First-principles data

CaB2I8 [P-3m1, trigonal]
functional: PBE+D3(BJ)
formation enthalpy: -0.58 eV per atom

Al4PAs2Sb [Pm, monoclinic], -2.25% biaxial strain in the (010) plane
functional: HSE06@PBE
calculated bandgap energy: 1.43 eV

SnNi2Mo [Fm-3m, cubic], +1% biaxial strain in the (001) plane
functional: GGA-PBEsol
crystal density: 9.962 g/cc
⟨dNN⟩: 2.620 angstrom
d_min(Ni–first shell): 2.620 angstrom
largest Ni–ligand distance in the first coordination shell: 2.620 angstrom
strain perpendicular to the (001) plane: -2.110 %

YGaAl4N6 [Cm], +1.5% biaxial strain in the (100) plane
functional: HSE06@PBE
calculated smallest direct gap: 4.059 eV

ordered AlP0.375As0.625 [Cm, monoclinic], Cm order with 33% unlike pairs
functional: GFN1-xTB (tight binding)
volume: 21.5 Å^3/atom

CaS2 (calcium disulphide) [I4/mmm, tetragonal]
functional: DFT-LDA
directional harmonic mean hole mass ⟨1/mh*⟩⁻¹: 0.720 m_e

Ca2N (calcium subnitride) [R-3m, rhombohedral]
functional: PBE+D3(BJ)
DOS within ~0.2 eV of EF: 0.317 states/eV per atom
avg. Fermi velocity vF: 4.373 10⁵ m/s

ZnNi3Ru2 [P4/mmm, tetragonal], on the lattice of Fe2Ni3Zn
functional: GGA-PBEsol
⟨dNN⟩: 2.478 angstrom
⟨d⟩ from the Ru site to its 12 NNs: 2.514 angstrom

InAlGa2Y2N6 [P1, triclinic]
functional: DFT-LDA
average electron effective mass: 0.38 m_e

CrLaGe3 [P6_3/mmc, hexagonal], -3% uniaxial strain along [11-20]
functional: GGA-PBE
DOS within ~0.2 eV of EF: 0.400 states/eV per atom
spin polarization ratio near the Fermi energy: -45.27 %
largest local spin magnetic moment μ_spin: 1.553 Bohr magnetons
E_strain: 10.44 meV atom⁻¹
uniaxial normal stress (compression negative): -5.712 GPa
lab value: unstrained CrLaGe3 (hexagonal BaNiO3-type, P63/mmc): ordered moment 1.22 μB (for Cr, neutron diffraction)

SnCd4SeTe4 [P4mm, tetragonal], on the lattice of Pb4SnSeTe4
functional: rev-vdW-DF2
remark: doubtful
DOS within ~0.2 eV of EF: 0.475 states/eV per atom

BaLaAuSi3 [Amm2]
functional: r²SCAN
a: 4.293 angstrom
b: 9.319 angstrom
c-axis length: 14.62 angstrom
crystal density: 6.328 g/cc
⟨dNN⟩: 2.703 angstrom